DFT results

[PBEsol] Hf2MoZn2 (Cmmm), (100) surface, 7.3 Å film: calculated E_g = 0.0 eV
[HSE06] ScZr5N6 (C2/m, no. 12), (010) facet, thickness t = 9.6 Å: calculated E_g = 0.0 eV
[HSE06] Cs3Na5Te8 (Cm) (remark: doubtful: the cells may differ in a second way, such as a distortion that only some of them made, so their differences needn't come from the stated change): calculated E_g = 1.2 eV
[HSE06] Ag4SiGeTe6 (Cm): calculated E_g = 1.0 eV
[PBEsol] In3PAs2 (Pm, no. 6): calculated E_g = 0.0 eV; vs experiment: In3PAs2 (alloy, F-43m): band gap 0.7 eV (0 K, transmission edge and photoluminescence)
[WC] SrNi2ZnF8 (Cmmm, no. 65), (100) facet, thickness t = 10.2 Å: calculated E_g = 0.2 eV
[PBEsol] AuBiO2, (001)-cut slab, around 12 Å in thickness, indices relative to the ordered structure's axes, outermost Bi exchanged for Sb: calculated E_g = 1.4 eV
[MS2] BaSrIn2I6 (R3, no. 146): calculated E_g = 3.0 eV
[HISS] Ti4AuZnC2 (P-6m2, no. 187), (11-20) facet, thickness t = 4.5 Å: calculated E_g = 0.0 eV
[PBEsol+DMFT] CoPt3Ni2 (Cmmm, no. 65), (010) facet, thickness t = 11.4 Å: calculated E_g = 0.0 eV
[AM05] CoRh3As4P4 (P1, no. 1): calculated E_g = 0.4 eV
[evGW0@r²SCAN] ordered BaSe0.5Te0.5 (Pmmn, no. 59): calculated E_g = 2.9 eV
[r2SCAN] In4Al4N2As3P3 (Cm, no. 8): calculated E_g = 0.0 eV
[PBEsol] CaIrInGa2Al (Pmma, no. 51): calculated E_g = 0.0 eV
[r²SCAN+rVV10] Sr3IrC3P2N (Pm, no. 6): calculated E_g = 0.3 eV
[HSE06] TaVWSi6 (Fmm2), (010) surface, 15.8 Å film: calculated E_g = 0.0 eV